Crystal; Symmetry; Case; Functional; Remark; Result; expt.
SrNi3Si4O12; C2; -; PBE+U; -; formation enthalpy -2.7 eV atom⁻¹; -
AuCo₂Sn; P6̄m2, hexagonal; -; PBE; -; net spin moment 0.6 μB per atom; -
InAlN₂; P3m1, trigonal; (101̄0) in-plane biaxial strain of +2%; HSE06@PBE; -; calculated bandgap energy 1.8 eV; Al0.5In0.5N (alloy, wurtzite, P63mc): optical gap = 2.56 eV (film, sputtered on sapphire, degenerate n-type 10^20-10^21 cm-3, Burstein-Moss shifted)
WMo₃Co₄; P6̄m2, hexagonal; -; MACE-MPA-0 (machine-learned potential); -; volume 13 Å³/atom; -
Pd₂Ni₂SiGe₃; Pm, monoclinic; (001) in-plane biaxial strain of -3%; PBE; -; "unit-cell parameter a 5.472 Å; b 3.367 Å; c-axis lattice parameter 6.272 Å; theoretical density 8.279 g/cm3; nearest-neighbor distance averaged over all atoms 2.383 Å; smallest first-neighbour distance of nickel 2.273 Å"; -
YIn₅N₆; P2/m, monoclinic; -; LAK; doubtful: it includes the strain energy of another functional's geometry; formation enthalpy -0.3 eV atom⁻¹; -
FeCo3PdNi3; P-4m2; -; EAM (force field); -; bulk modulus 161 GPa; -
CoFe; Cm, monoclinic; [100] axis strained uniaxially by +0.8%; PBEsol; -; "maximum distance from Fe to its first-shell neighbors 2.435 Å; mean strain normal to the load axis -0.280 %"; -
In2O3; Pbcn; +1% biaxial strain in the (001) plane; PBE; -; volume 13 Å³/atom; unstrained In2O3 (R-3c): volume = 12.61 Å³/atom (diffraction)
WZ AlAs; -; (101̄0) in-plane biaxial strain of -1%; GFN1-xTB (tight binding); -; volume 21 Å³/atom; unstrained AlAs (F-43m): volume = 22.67 Å³/atom (diffraction)
ZrSn₃S₈; R3̄m, rhombohedral; (0001) in-plane biaxial strain of -0.75%; PBE; -; effective mass of electrons 0.47 m_0; -
MnFePt₂Ni₄; C2/m, monoclinic; [001] axis strained uniaxially by +0.75%; PBE; -; "maximum distance from Fe to its first-shell neighbors 2.658 Å; mean strain normal to the load axis -0.208 %"; -
MgZnO₂; P3m1, trigonal; -; PBEsol+U+D4; -; volume 9 Å³/atom; -
VSn3O8; P2; -; PBEsol; -; average nearest-neighbor distance at the 6-coordinate V site 1.943 Å; -
SnTaS₄; P3m1, trigonal; -; PBE+D3(BJ); -; volume 21 Å³/atom; -
In₂AlN₂As; Pm, monoclinic; (010) in-plane biaxial strain of +0.8%; PBEsol; -; "unit-cell parameter a 6.407 Å; b 3.518 Å; c-axis lattice parameter 9.103 Å; theoretical density 5.830 g/cm3; nearest-neighbor distance averaged over all atoms 2.135 Å; smallest first-neighbour distance of nitrogen 1.909 Å"; -
CoNi₃Si₈; Pmmm, orthorhombic; (001) in-plane biaxial strain of -1%; PET-OMAD-S (machine-learned potential); -; "strain energy per atom 2.343 meV/atom; half-trace of the in-plane stress tensor (compression negative) -2.953 GPa"; -
InAl3Sb4; R3m; -; LDA; doubtful; c-axis lattice parameter 42.89 Å; -
Pb2HfSnO6; Fm-3m; on the lattice of Pb2TiSnO6; PW91; -; calculated bandgap energy 2.6 eV; -
ScGaN₂; P3m1, trigonal; -; PBEsol; -; "theoretical density 4.633 g/cm3; nearest-neighbor distance averaged over all atoms 1.984 Å; unit-cell parameter a 3.359 Å; c-axis lattice parameter 5.236 Å; average nearest-neighbor distance at the 4-coordinate Sc site 2.060 Å"; -
InI; Cmcm, orthorhombic; [010] axis strained uniaxially by +1.6%; r2SCAN; -; "maximum distance from I to its first-shell neighbors 3.467 Å; mean strain normal to the load axis -0.234 %"; -
FeSi; Pm3̄m, cubic; -; LDA; without LO-TO splitting; highest Γ-point phonon frequency 333 1/cm; FeSi (cubic B20, P213): highest zone-centre phonon = 436 cm⁻¹ (Raman scattering)
Hf₃TaSi₈; C222, orthorhombic; -; r2SCAN; -; density of states within about 0.4 eV of the Fermi energy 0.225 states/eV per atom; -
Co2B; I4/mcm; +3% biaxial strain in the (001) plane; SevenNet-0 (machine-learned potential); -; volume 9 Å³/atom; unstrained Co2B (I4/mcm): volume = 8.85 Å³/atom (diffraction)
Mo3Mn3IrPt; Pm; -; vdW-DF-C09; doubtful: it includes the strain energy of another functional's geometry; formation enthalpy -0.1 eV atom⁻¹; -
villiaumite (NaF); -; at 9 GPa; r2SCAN; -; m.p. 1932 K; NaF (villiaumite, Fm-3m) at ambient pressure: melting point = 992 °C, or 1265 K
ZrNbSi₂; Pmmm, orthorhombic; -; LDA; -; "density of states within about 0.2 eV of the Fermi energy 0.563 states/eV per atom; average electron speed at the Fermi level 5.138 10⁵ m/s"; -
InGaAl₂P₄; Pm, monoclinic; +1.5% strain along [010], no Poisson relaxation; PBEsol; -; "directionally averaged hole effective mass (harmonic mean) 0.372 m_0; strain energy per atom 2.019 meV/atom; uniaxial stress σ (positive in tension) 2.059 GPa"; -
Rb₂FeZn₄Sb₄; Cmcm, orthorhombic; -; PBE; -; net spin moment 0.0 μB per atom; -
Cd₃SeTe₂; Imm2, orthorhombic; (010) in-plane biaxial strain of -1.5%; HSE06@PBE; -; calculated minimum vertical band gap 1.182 eV; -
LaPdGa₂; Cmmm, orthorhombic; [001] axis strained uniaxially by -3%; PBE; -; "unit-cell parameter a 4.379 Å; b 18.65 Å; c-axis lattice parameter 4.206 Å; theoretical density 7.440 g/cm3; nearest-neighbor distance averaged over all atoms 2.733 Å; smallest first-neighbour distance of gallium 2.533 Å"; -
NbSi4C5; I-4m2; +0.5% uniaxial strain along [001]; SevenNet-0 (machine-learned potential); -; volume 11 Å³/atom; -